Computed values

| Crystal | Space group | Case | experimental value | Functional | Result |
|---|---|---|---|---|---|
| tetragonal SrTiO₃ | No. 140 | -0.75% biaxial strain parallel to (110) | unstrained SrTiO3 (I4/mcm): volume = 11.84 Å³/atom (diffraction) | SevenNet-l3i5+D3(BJ) (machine-learned potential) | atomic volume 11.9 Å^3/atom |
| AuZrPO₅ | No. 15 | lattice fixed to that of AgZrPO₅ | - | HSE | calculated E_gap 3.54 eV |